Computed values

With DFT-PBE, we obtain for ordered NiGe0.25Si0.75 in R3, #146 an electronic density of states near the Fermi level (within about 0.2 eV) of 0.369 states/eV per atom.

Calculations on TiNi2Al in Fm-3m with DFT (r2SCAN) yield an electronic density of states near the Fermi level (within about 0.2 eV) of 0.817 states/eV per atom, a mean carrier speed at the Fermi energy of 3.053 10⁵ m/s, a polycrystalline shear modulus in the Voigt-Reuss-Hill approximation of 73.68 GPa, a Young's modulus (Voigt–Reuss–Hill average) of 194.6 GPa, a C11 of 237.8 GPa and a C12 of 152.7 GPa. In experiments on TiNi2Al (phase not stated), the Young's modulus is 262.3 GPa (reaction phase in brazed joint, nanoindentation).

Calculations on NaLiMn2Te4 in Pm with DFT-PBE (remark: doubtful: the average over energy may be far from the value at the Fermi level itself, and can even change the other way) yield an electronic density of states near the Fermi level (within about 0.2 eV) of 0.445 states/eV per atom.

Calculations on B2 NiMn in Pm-3m with rSCAN yield an electronic density of states near the Fermi level (within about 0.2 eV) of 0.537 states/eV per atom, a mean carrier speed at the Fermi energy of 4.570 10⁵ m/s, a spin polarization near the Fermi level of -43.31 % and a largest on-site spin moment of 3.776 μB.

With DFT (LDA), we obtain for calcite-type FeBO3 (remark: not the ground state) an electronic density of states near the Fermi level (within about 0.2 eV) of 0.924 states/eV per atom, a spin polarization near the Fermi level of -49.49 % and a largest on-site spin moment of 3.312 μB. When it is measured, the ordered moment is 4.7 μB (for Fe, 77 K).

With DFT (r2SCAN), we obtain for Ni2NF in P-4m2, #115 (remark: doubtful) an electronic density of states near the Fermi level (within about 0.2 eV) of 0.294 states/eV per atom.

With DFT-PBEsol, we obtain for HfSnS4 in Cmmm, #65 an electronic density of states near the Fermi level (within about 0.2 eV) of 0.072 states/eV per atom.

With DFT (r2SCAN), we obtain for MnS in P63/mmc, #194 (20 GPa) an electronic density of states near the Fermi level (within about 0.2 eV) of 0.086 states/eV per atom and a largest on-site spin moment of 3.392 μB. In experiments on MnS (Fm-3m) at ambient pressure, the ordered moment is 4.54 μB (powder, for Mn, 4.2 K, neutron diffraction).

Calculations on AuInSb2 in P3m1, #156 with DFT (LDA) yield an electronic density of states near the Fermi level (within about 0.2 eV) of 0.515 states/eV per atom and a mean carrier speed at the Fermi energy of 6.660 10⁵ m/s.

With SCAN, we obtain for MoTaC2 in R-3m, #166 an electronic density of states near the Fermi level (within about 0.2 eV) of 0.418 states/eV per atom and a mean carrier speed at the Fermi energy of 6.180 10⁵ m/s.

Calculations on PdAuSn8 in C222 (-1% biaxial strain in the (001) plane) with AM05 (remark: doubtful: the k-mesh, or the interpolation on it, may be too coarse) yield an electronic density of states near the Fermi level (within about 0.2 eV) of 0.369 states/eV per atom.

With DFT (r2SCAN), we obtain for Zr3O in P6322, #182 (under biaxial strain of +1% in the (10-10) plane) (remark: doubtful: the average over energy may be far from the value at the Fermi level itself, and can even change the other way) an electronic density of states near the Fermi level (within about 0.2 eV) of 0.635 states/eV per atom.

With DFT (LDA), we obtain for Pd3PtGe2Si2 in Pm, #6 (4 GPa) an electronic density of states near the Fermi level (within about 0.2 eV) of 0.242 states/eV per atom.

Calculations on β-NiAs2 with DFT-PBEsol yield an electronic density of states near the Fermi level (within about 0.2 eV) of 0.426 states/eV per atom.

Calculations on CuS in P42/mmc, #131 ((001)-plane biaxial strain: +3%, cell clamped out of plane) with revPBE yield an electronic density of states near the Fermi level (within about 0.2 eV) of 0.442 states/eV per atom, a mean carrier speed at the Fermi energy of 5.617 10⁵ m/s, a strain-induced change in total energy of 13.24 meV atom⁻¹ and a mean in-plane normal stress in the tension-positive convention of 3.417 GPa.

With DFT-PBE, we obtain for Ni3Y2PCl in R3m, #160 (+2% strain applied along the [0001] axis) an electronic density of states near the Fermi level (within about 0.2 eV) of 0.503 states/eV per atom, a strain-induced change in total energy of 0.587 meV atom⁻¹ and a stress along the uniaxial loading direction (positive for tension) of 0.653 GPa.

With TPSS, we obtain for ordered Ge1.5Si0.5C in P3m1, #156 (0.5 GPa) an electronic density of states near the Fermi level (within about 0.2 eV) of 0.277 states/eV per atom.

Calculations on WVC2 in Pmm2, #25 with revTPSS yield an electronic density of states near the Fermi level (within about 0.2 eV) of 0.718 states/eV per atom and a mean carrier speed at the Fermi energy of 3.070 10⁵ m/s.

With DFT (r2SCAN), we obtain for WIrO5 in Amm2, #38 an electronic density of states near the Fermi level (within about 0.2 eV) of 0.238 states/eV per atom.

With DFT-PBEsol, we obtain for ordered Zr0.5Ti0.5N in P4/mmm, #123 ((001)-plane biaxial strain: -2.4%, cell clamped out of plane) an electronic density of states near the Fermi level (within about 0.2 eV) of 0.382 states/eV per atom, a mean carrier speed at the Fermi energy of 7.746 10⁵ m/s, a strain-induced change in total energy of 30.66 meV atom⁻¹ and a mean in-plane normal stress in the tension-positive convention of -20.13 GPa.

With PW91, we obtain for BiPd in P63/mmc an electronic density of states near the Fermi level (within about 0.2 eV) of 0.489 states/eV per atom and a mean carrier speed at the Fermi energy of 8.570 10⁵ m/s.

Calculations on TiNbCl6 in Fm-3m with RPBE yield an electronic density of states near the Fermi level (within about 0.2 eV) of 0.696 states/eV per atom, a polycrystalline shear modulus in the Voigt-Reuss-Hill approximation of 25.74 GPa, a Young's modulus (Voigt–Reuss–Hill average) of 65.78 GPa, a C11 of 113.1 GPa, a C12 of 17.32 GPa and a C44 of 16.54 GPa.

With DFT (LDA), we obtain for MnTe in P63/mmc (at 3 GPa) (remark: doubtful) an electronic density of states near the Fermi level (within about 0.2 eV) of 0.392 states/eV per atom.

Calculations on Pd2EuAs2 in P4/mmm, #123 with DFT (LDA) (remark: doubtful) yield an electronic density of states near the Fermi level (within about 0.2 eV) of 0.819 states/eV per atom and a spin polarization near the Fermi level of 47.83 %.